Calculated properties

Crystal; Symmetry; Case; Method; Remark; Result; experiment
monoclinic potassium holmium tungstate; -; -; DFT-HSE06; 4f levels left out; theoretical Eg (direct) 5.25 eV; -
lanthanum titanium iodide LaTiI6; No. 146; -; r2SCAN+rVV10; -; mean atomic volume 41.1 Å^3/atom; -
thallium indium fluoride TlInF4; No. 63; -; DFT-HSE06; -; mean atomic volume 19.0 Å^3/atom; -
lithium calcium germanide Li2CaGe; No. 186; -; DFT-HSE06; -; magnetic moment 0.00 μ_B/atom; -
cesium strontium arsenide CsSrAs; No. 129; -; the RPA on formation and cohesion (on PBEsol's orbitals); -; "RPA atomization energy per atom 2.61 eV atom⁻¹; ΔEf^RPA -0.95 eV atom⁻¹"; -
Tl2Sn(BO3)2; R-3m; -; DFT-HSE06; -; mean atomic volume 15.6 Å^3/atom; -
magnesium manganese iron fluoride MgMnFeF6; No. 12; -; r2SCAN+U; -; "density ρ 3.80 g cm⁻³; energy relative to the most stable decomposition products 7 meV atom⁻¹"; -
cobalt rhenium oxide CoReO4; No. 65; -; r2SCAN+U; -; bulk elastic modulus 180 GPa; -
cubic potassium manganese trifluoride; -; -; r2SCAN+U; -; "E(trial's own order) − E(lowest order found, collinear or not) 0.0 meV per magnetic atom; energy gain of noncollinear order at fixed geometry 0.0 meV per magnetic atom; noncollinear stabilization energy relative to the most stable collinear configuration 0.0 meV per magnetic atom; E(lowest coplanar or collinear) − E(noncoplanar) 0.0 meV per magnetic atom; ΔE = E(FM) − E(lowest order, noncollinear included) 33 meV per magnetic atom; magnetisation μ₀M with spins free to rotate 0.00 T"; -
V2SiO4; Fd-3m; -; DFT-r2SCAN; -; "density ρ 4.66 g cm⁻³; energy relative to the most stable decomposition products -16 meV atom⁻¹; atomization energy per atom 6.25 eV atom⁻¹"; -
SrBe2As2; P-3m1; -; DFT-PBE; -; mean atomic volume 19.2 Å^3/atom; -
V-Mn compound VMn; No. 65; -; DFT-r2SCAN; -; "largest atomic magnetic moment 3.07 μ_B; μ_0M_s 0.00 T; unsigned degree of spin polarisation at EF 0.0 %"; -
YFe(BO3)2; No. 148; -; r2SCAN+U; -; "largest atomic magnetic moment 4.09 μ_B; μ_0M_s 0.00 T; E(lowest non-FM order) − E(FM) -5 meV per magnetic atom"; -
palladium gallium sulfide PdGa2S4; No. 74; -; r2SCAN+rVV10; -; "density ρ 4.74 g cm⁻³; energy relative to the most stable decomposition products 142 meV atom⁻¹; atomization energy per atom 3.83 eV atom⁻¹"; -
arsenopyrite-type rhodium diphosphide; No. 14; -; r2SCAN+rVV10; -; bulk elastic modulus 186 GPa; -
uranium nickel silicide UNi2Si2; No. 129; -; DFT-r2SCAN; -; mean atomic volume 14.8 Å^3/atom; UNi2Si2 (I4/mmm): volume 15.01 Å³/atom (diffraction)
sodium lutetium bromide NaLuBr4; No. 13; -; r2SCAN+rVV10; -; "density ρ 4.70 g cm⁻³; energy relative to the most stable decomposition products 18 meV atom⁻¹; atomization energy per atom 3.90 eV atom⁻¹"; -
rubidium molybdenum iodide RbMoI4; No. 11; -; r2SCAN+rVV10; -; magnetic moment 0.00 μ_B/atom; -
Tl4OBr2; No. 12; -; DFT-HSE06; -; theoretical Eg (direct) 1.03 eV; -
TaMoC; P21212; -; DFT-r2SCAN; -; "shear modulus G 158 GPa; E-modulus 403 GPa"; -
Cs2PoI6; No. 225; -; DD-RSH-CAM with spin-orbit coupling; -; theoretical DD-RSH-CAM Eg(min. direct) − Eg(fundamental) 0.02 eV; -
Y-Fe compound YFe; No. 141; -; DFT-r2SCAN; -; "density ρ 5.43 g cm⁻³; energy relative to the most stable decomposition products 131 meV atom⁻¹; atomization energy per atom 4.27 eV atom⁻¹; density of states at the Fermi level 0.72 per eV per atom"; -
lanthanum copper rhenium oxide La4Cu3ReO12; No. 194; -; DFT-r2SCAN; -; mean atomic volume 15.1 Å^3/atom; -
LiMgN; F-43m; no spin; DFT-r2SCAN; -; "density ρ 2.47 g cm⁻³; atomization energy per atom 3.47 eV atom⁻¹"; LiMgN (antifluorite type): density 2.41 g/cm³
CaBi2Cl2; P-3m1; -; r2SCAN+rVV10; -; "density ρ 5.64 g cm⁻³; energy relative to the most stable decomposition products 55 meV atom⁻¹; atomization energy per atom 3.62 eV atom⁻¹; density of states at the Fermi level 0.03 per eV per atom"; -
Na-Tl compound NaTl2; No. 139; -; the RPA on formation and cohesion (on PBEsol's orbitals); -; "RPA atomization energy per atom 1.86 eV atom⁻¹; ΔEf^RPA -0.09 eV atom⁻¹"; -
platinum aluminum silicide Pt4AlSi; No. 11; -; DFT-r2SCAN; -; "density ρ 15.89 g cm⁻³; energy relative to the most stable decomposition products 101 meV atom⁻¹; atomization energy per atom 5.92 eV atom⁻¹; density of states at the Fermi level 0.18 per eV per atom"; -
β-VTeO4; -; -; r2SCAN+U; -; "density ρ 4.95 g cm⁻³; energy relative to the most stable decomposition products 10 meV atom⁻¹"; -
Ba3Mn9Sb2As6; No. 107; -; r2SCAN+rVV10; -; mean atomic volume 22.8 Å^3/atom; -
mercury(II) metavanadate; No. 12; -; DFT-r2SCAN; -; mean atomic volume 13.3 Å^3/atom; HgV2O6 (Pbca): volume 11.69 Å³/atom (293 K, diffraction)
lanthanum orthoniobate; No. 88; -; r2SCAN+rVV10; -; mean atomic volume 14.0 Å^3/atom; LaNbO4 (C2/c): volume 13.95 Å³/atom (diffraction)
Rh3CdB; Pm-3m; -; DFT-r2SCAN; -; theoretical energy gap 0.00 eV; -